Formula & Space group & System & Theory & Remark & Result & measured \\
\hline
Cs3RbBr4F4 & Amm2 & - & SevenNet-l3i5 (machine-learned potential) & - & formation energy -1.89 eV/atom & - \\
intermetallic Ba$_2$Sr$_6$Ca & C2/m & (001) facet, 11.9 Å thin film & HSEsol & - & electronic DOS in a window of about ±0.2 eV centered on the Fermi energy 1.285 states/eV per atom & - \\
strontium lead fluoride (Sr$_5$Pb$_3$F) & Fmmm & Sb-for-Pb substitution (9-fold site), 1 in every 12 substituted & vdW-DF3-opt2 & doubtful: it includes the strain energy of another functional's geometry & ΔE$_{sub}$ -1.28 eV & - \\
Ba3CaMg2 & P4/mmm & - & HSEsol & - & electronic DOS in a window of about ±0.4 eV centered on the Fermi energy 0.940 states/eV per atom & - \\
nickel metasilicate & C2/c & (001) facet, 9.7 Å thin film & optB88-vdW & - & largest on-site spin moment 1.639 μB & - \\
Pd2F5 & P-1 & S substituting for F (site 2 of 3), 1 in 20 & PBEsol & - & ΔE$_{sub}$ 1.74 eV & - \\
CaPdBN & P4/nmm & Sr substituting for Ca, 1 in 16 & HSE06 & doubtful: it includes the strain energy of another functional's geometry & ΔE$_{sub}$ 0.30 eV & - \\
Sr4Mg5La & P4/mmm & - & r2SCAN+SOC & - & electronic DOS in a window of about ±0.2 eV centered on the Fermi energy 0.929 states/eV per atom & - \\
intermetallic Ti$_2$WAl & P4/mmm & (110) facet, 11.4 Å thin film & PBEsol & - & surface energy σ 2.43 J/m² & - \\
intermetallic SrPtIn & - & (001)-oriented slab, slab thickness of about 14 Å, surface indexed in the ordered cell & PBEsol & - & work function φ 3.66 eV & - \\
calcium bismuth oxide (CaBi$_2$O$_4$) & C2/m & (001) facet, 12.2 Å thin film & HSE03 & doubtful: it includes the strain energy of another functional's geometry & surface energy σ 0.19 J/m² & - \\
strontium gold silicide (SrAu$_3$Si$_2$) & C2/m & - & PBEsol & - & electronic DOS in a window of about ±0.4 eV centered on the Fermi energy 0.374 states/eV per atom; Voigt–Reuss–Hill shear modulus 30.14 GPa; Hill-averaged Young's modulus 81.67 GPa; Poisson's ratio (Hill) 0.355; polycrystalline longitudinal sound velocity 3.590 km/s; polycrystalline transverse sound velocity 1.702 km/s & - \\
barium cadmium arsenide (Ba$_2$CdAs$_2$) & Ibam & - & HSE06 & - & theoretical band gap 1.32 eV & - \\
intermetallic Pd$_8$AuZn$_2$ & C2/m & - & PBEsol & without LO-TO splitting & ω$_{max}$(Γ) 220 1/cm & - \\
BaIrIn4 & Pmma & - & r2SCAN & - & average volume per atom 25.6 Å³ per atom & volume 25.03 Å³/atom (273 K, diffraction) \\
Hf$_2$CN & R3m & neutral Hf vacancy (next to 1 C and 3 N), simulation box of 28 atoms & LDA & - & electronic DOS in a window of about ±0.4 eV centered on the Fermi energy 0.243 states/eV per atom & - \\
zirconium triselenide & - & Sb-for-Se substitution (3-fold site) in a sheet, 16.7% Sb doping & PBEsol & doubtful: the cells may differ in a second way, such as a distortion that only some of them made, so their differences needn't come from the stated change & work function φ 5.14 eV & - \\
intermetallic CaHg & - & (110)-oriented slab, t ≈ 10 Å, outermost Hg atoms replaced with Zn & LDA & doubtful: the run may have ended in a false, metastable or unconverged electronic or spin state & work function φ 3.24 eV & - \\
lanthanum yttrium oxide & P$\bar{6}$m2 & neutral La vacancy, simulation box of 45 atoms & r2SCAN & - & average outward relaxation of the first-neighbor shell around the defect 0.177 Å; max. displacement of host atoms 0.520 Å & - \\
rubidium magnesium iron hydride (Rb$_2$MgFeH$_6$) & P$\bar{3}$m1 & (11$\bar{2}$0) facet, 9.0 Å thin film & HSE12s & - & theoretical lowest direct band-gap energy E$_{dir}$ 2.694 eV & - \\
scandium oxide (Sc$_6$O$_5$) & C2/m & (010) facet, 4.7 Å thin film & MACE-MPA-0 (machine-learned potential) & - & surface energy σ 1.33 J/m² & - \\
TiCu3O4 & Cm & (010) surface, 7.3 Å film & r2SCAN & - & work function φ 5.59 eV & - \\
indium gallium arsenide (InGaAs$_2$) & R3 & neutral As vacancy (site 1 of 4), 32-atom supercell, elemental reference states & HSE06 & doubtful: it includes the strain energy of another functional's geometry & defect formation enthalpy ΔH$_f$ 2.94 eV & - \\
americium oxybromide & P4/nmm & neutral interstitial Cu atom, simulation box of 24 atoms & HSE06 & - & total magnetization of the cell 49 μB; largest on-site spin moment 5.430 μB & - \\
intermetallic Zr$_8$OsRu & P$\bar{1}$ & - & PBEsol & - & average volume per atom 20.0 Å³ per atom & - \\
intermetallic LaIrZn & Pnma & (010) facet, 8.3 Å thin film & r2SCAN & - & electronic DOS in a window of about ±0.2 eV centered on the Fermi energy 0.403 states/eV per atom & - \\
BeZn$_2$Se$_2$Te & P3m1 & (11$\bar{2}$0) facet, 8.0 Å thin film & HSE06 & - & ⟨d$_{NN}$⟩ 2.332 Å; film thickness measured between the outermost atomic centers 6.399 Å; shortest interatomic distance 2.140 Å & - \\
U2N2Te & I4/mmm & - & SCAN+rVV10 & - & magnetic moment 0.80 μ_B/atom & - \\
intermetallic Ca$_2$Cu$_3$ZnGa$_4$ & P$\bar{4}$m2 & neutral Ga vacancy (site 1 of 3), simulation box of 30 atoms & r2SCAN+D3(BJ) & - & electronic DOS in a window of about ±0.4 eV centered on the Fermi energy 0.410 states/eV per atom & - \\
WVS₃Se & P3m1 & I_S (site 1 of 6), 1 of 18 replaced & r2SCAN+D3(BJ)-ATM & doubtful: it includes the strain energy of another functional's geometry & ΔE$_{sub}$ 2.02 eV & - \\
intermetallic VZn$_3$Pt$_5$ & Imm2 & - & WC & doubtful: it includes the strain energy of another functional's geometry & formation energy referenced to the I4/mmm phases of VZn$_8$ and VPt$_8$ -236.2 meV/atom & - \\
SrNi$_2$Si$_2$N & I4/mmm & Ca-for-Sr substitution, 1 in every 5 substituted & SOGGA11 & doubtful: it includes the strain energy of another functional's geometry & ΔE$_{sub}$ -0.10 eV & - \\